| Formula | Space group | Case | Theory | Remark | Result | experiment |
|---|---|---|---|---|---|---|
| W4Re3Ru | Im-3m | - | hybrid DFT (HSE06) | the magnetic order is undecided | max. atomic moment 1.27 μB; net magnetization 0.24 T; energy of the lowest non-ferromagnetic order relative to the ferromagnetic state 66 meV per magnetic atom | - |
| zirconium titanium molybdenum nitride (Zr3Ti2MoN) | No. 227 | - | DFT (r2SCAN) | the magnetic order is undecided | net magnetic moment μ 0.1 μ_B/atom | - |
| AuOCl | R-3 | - | HSE06+D3 | - | mean atomic volume 19 Å³ per atom | volume = 18.98 Å³/atom (diffraction) |
| Co4Sn6Te3S3 | R3 | (11-20) surface, no spin | DFT (r2SCAN) | may be polar | surface energy γ 0.9 J m-2 | - |
| actinium protactinium oxide (AcPaO4) | No. 141 | - | DFT (r2SCAN) | - | heat of formation -3.9 eV per atom | - |
| half-Heusler LiMgP | F-43m | - | an optimally tuned hybrid | - | calculated VBM–CBM gap 2.6 eV | band gap = 2.43 eV (optical) |
| K-Hg compound KHg | No. 2 | - | DFT (r2SCAN) | - | shear modulus 5 GPa; Young's modulus 12 GPa | - |
| Zr2CO | No. 166 | spin-orbit: if heavy | DFT (r2SCAN) | - | ρph(300 K) along the best-conducting direction (r2SCAN, SOC-corrected where applicable) 12.95 μΩ·cm; r2SCAN electrical resistivity anisotropy ratio (max/min, including any SOC correction) 3.36; electrical resistivity due to phonon scattering at 77 K in the Ziman approximation, using r2SCAN with any correction for spin-orbit interaction 1.42 μΩ·cm; relative increase in electron-phonon resistivity with temperature at 300 K in r²SCAN (spin-orbit correction included, if any) 0.424 % per K; electron Drude lifetime τD at T = 300 K from r2SCAN, with spin–orbit correction if any 8.5 fs; ωp (r2SCAN + SOC correction, if any) 5.85 eV | - |
| trinickel phosphide | No. 62 | - | DFT (r2SCAN) | - | D_calc 7.93 g/cc; E_hull (compound itself excluded from the hull) 20 meV/atom; cohesive energy (E_coh) 4.75 eV per atom; DOS(EF) 0.56 per eV per atom | Ni3P (Fe3P type, I-4): density = 7.7 g/cm³ (298 K) |
| ordered Ga0.5Al1.5Te3 | No. 6 | - | DFT (r2SCAN) | - | heat of formation -0.5 eV per atom | - |
| half-Heusler TiNiSn | F-43m | - | DFT (r2SCAN) | - | r2SCAN phonon thermal conductivity in the a direction at 300 K from Boltzmann transport theory 17.69 W/(m K); κL along b at 300 K (r2SCAN, phonon BTE) 17.69 W/(m K); c-axis lattice thermal conductivity at 300 K from the Boltzmann transport equation with r2SCAN 17.69 W/(m K); thermal-conductivity-weighted median phonon mean free path at 300 K from r2SCAN BTE calculations 103.0 nm; κL (avg., isotopically pure, 300 K, r2SCAN-BTE) 18.70 W/(m K); four-phonon (4ph) share of scattering among the phonons responsible for heat transport at 300 K from the Peierls–Boltzmann equation in r2SCAN 3.0 % | thermal conductivity = 6.9 W/(m K) (half-Heusler, 298 K, cast, lattice part, electronic part subtracted by Wiedemann-Franz), thermal conductivity = 9.3 W/(m K) (half-Heusler, 298 K) |
| NaBi2Sb3O11 | No. 201 | (100)-oriented surface | DFT (r2SCAN) | may be polar | surface energy γ 1.3 J m-2 | - |
| strontium manganese thorium nitride (SrMnTh2N5) | No. 140 | - | DFT (r2SCAN) | - | shear modulus 84 GPa; Young's modulus 213 GPa | - |
| rubidium silver indium selenide (RbAgIn2Se4) | No. 15 | temperature: 300 | Boltzmann equation in PET-MAD, on a structure that the potential relaxed and DFT didn't | - | coherence (tunnelling) conductivity normalised to total κL at 300 K (BTE, MLIP force constants) 32.72 %; 4-phonon scattering normalised by total scattering for heat-transporting modes at 300 K (phonon Boltzmann equation, MLFF) 14.7 %; phonon MFP at 50% of cumulative κL at 300 K from the Boltzmann transport equation with an MLIP 28.1 nm; phonon thermal conductivity along a at 300 K from the BTE with MLIP force constants 0.62 W/(m K); MLIP-based phonon thermal conductivity in the b direction at 300 K from Boltzmann transport theory 0.53 W/(m K); c-axis lattice thermal conductivity at 300 K from the Boltzmann transport equation with a machine-learned potential 0.36 W/(m K) | - |
| BeO | P63mc | - | evGW0 | - | calculated VBM–CBM gap 11.5 eV | BeO (wurtzite, P63mc): band gap = 10.6 eV |
| HfZrO | Cmmm | (201) surface | DFT (r2SCAN) | perhaps lowered by a distortion | surface energy γ 1.6 J m-2 | - |
| ordered Mg2.5Zn0.5Sb2 | No. 6 | - | AMSET without the carriers' screening of phonons (r²SCAN's bands fitted to HSE06's, with spin-orbit coupling) | - | relative contribution of polar optical phonons to electron scattering in the pure crystal at 300 K 94 %; AMSET n-type PF_best/PF_worst at 300 K and the optimal doping for the best axis 1.9; peak n-type thermoelectric power factor S²σ at 300 K along the most favorable axis, from AMSET 13.9 μW/(cm K²); σ (AMSET, ne = 10¹⁹ cm⁻³, T = 300 K) 189 S/cm; electron mobility at n = 10¹⁹ cm⁻³ and 300 K (AMSET) 118 cm2/V·s | - |
| ordered TlAgHg0.5Zn1.5As2Se6 | No. 1 | (111)-oriented surface | DFT (r2SCAN) | - | surface energy γ 0.2 J m-2 | - |
| lanthanum copper oxide (La2Cu2O5) | No. 15 | - | r²SCAN+U | - | net magnetic moment μ 0.0 μ_B/atom | - |
| KHg2 | Imma | - | DFT-PBEsol | - | ρ(300 K) 44 μΩ·cm | - |
| BaLaY3Si3O13 | No. 4 | - | hybrid DFT (HSE06) | - | κL along a at 300 K (HSE06, BTE) 1.45 W/(m K); HSE06 phonon thermal conductivity in the b direction at 300 K from Boltzmann transport theory 1.40 W/(m K); κL along c at 300 K (HSE06, phonon BTE) 1.30 W/(m K); MFP below which phonons contribute 50% of κ_lat at 300 K (HSE06, BTE) 10.3 nm; orientation-averaged phonon thermal conductivity at 300 K excluding phonon-isotope scattering (BTE with the HSE06 hybrid functional) 1.38 W/(m K); τ_4ph⁻¹/τ_tot⁻¹ for heat-carrying phonons at T = 300 K (HSE06, Boltzmann equation) 12.4 % | - |
| magnesium aluminum arsenide (MgAl2As2) | No. 166 | - | DFT (r2SCAN) | - | D_calc 3.54 g/cc; E_hull (compound itself excluded from the hull) 124 meV/atom; cohesive energy (E_coh) 3.40 eV per atom | - |
| FeSbO3 | No. 8 | - | r²SCAN+U | - | compression modulus 77 GPa | - |
| barium lead selenide (BaPbSe2) | No. 141 | - | r²SCAN+rVV10 | - | mean atomic volume 33 Å³ per atom | - |